1. C3GeSi10 (R3m): PBEsol calculated electronic band gap 0.00 eV
2. AgCl6GeK (F-43m): r2SCAN+rVV10 calculated electronic band gap 1.93 eV
3. Br3HgLi (C2/m), ε_biax = +1% in the (001) plane: sX-LDA calculated electronic band gap 2.72 eV
4. CuPdS4V2 (P-3m1): r2SCAN+SOC calculated electronic band gap 0.00 eV
5. Ag3NaSe4Si (P-43m), lattice parameters set to NaAg3TiSe4 values: GW (G₀W₀@HSE06) calculated electronic band gap 1.82 eV
6. Al3Ca3CuSi2 (P-62m): OFR2 calculated electronic band gap 0.00 eV
7. AuBiSn2 (C2/m): WC calculated electronic band gap 0.00 eV
8. BaSeI (Immm): GW (G₀W₀@HSE06) calculated electronic band gap 4.07 eV
9. SSeSi (C2/m), pressurized to 4 GPa: RS-DDH calculated electronic band gap 3.04 eV
10. BaTa2F6 (P-31m): PBEsol+SOC calculated electronic band gap 0.20 eV
11. Bi2GeO5 (Cmc2_1), ε_biax = +2% in the (001) plane: HSE06 calculated electronic band gap 3.86 eV; vs measured: Bi2GeO5 (orthorhombic, Cmc21): optical gap = 3.35 eV (powder, nanostructure, from absorption edge near 370 nm, nanosheet microflowers, UV-vis diffuse reflectance)
12. Cu2NiSc3 (Cmmm), pressurized to 2 GPa: r2SCAN calculated electronic band gap 0.00 eV
13. silver sulfide (Cmcm): r2SCAN calculated electronic band gap 1.44 eV; vs measured: Ag2S (α, monoclinic): band gap = 1.0 eV (298 K, approximate value)
14. beta-silicon nitride, [0001]–[1-100] shear strain: +2.25%: GFN1-xTB (tight binding) calculated electronic band gap 4.86 eV; vs measured: unstrained Si3N4 (γ, spinel, Fd-3m): band gap = 5.05 eV (direct)
15. ordered Sc0.25Al0.75N (R3m), biaxially strained by +1.5% in the (0001) plane, cell otherwise fixed: HSE06 calculated electronic band gap 4.17 eV
16. magnesium orthosilicate (Fd-3m): WC calculated electronic band gap 5.02 eV; vs measured: Mg2SiO4 (forsterite, olivine, Pnma): band gap = 8.8 eV (approximate)
17. MgSiF6 (R-3): HSE06 calculated electronic band gap 10.13 eV
18. Mg2ScZn6 (P6/mmm): HSE06 calculated electronic band gap 0.00 eV
19. TiNi2Ga (P4/mmm): HISS calculated electronic band gap 0.00 eV
20. AsHgP (P3m1): HSE12s+SOC calculated electronic band gap 0.54 eV
21. ordered Cd0.2Zn0.8S (R3m): RS-DDH calculated electronic band gap 2.94 eV; vs measured: Cd0.2Zn0.8S (alloy, F-43m): band gap = 3.25 eV (film, 190 nm, optical absorption)
22. ordered AlP0.125As0.625Sb0.25 (R3m): HSE06 calculated electronic band gap 1.08 eV
23. ordered In0.6Al0.4P0.6Sb0.4 (R3m): r2SCAN+D3(BJ) calculated electronic band gap 0.00 eV
24. zinc silicon nitride (R-3m), pressurized to 4 GPa: HSE06@PBE calculated electronic band gap 3.76 eV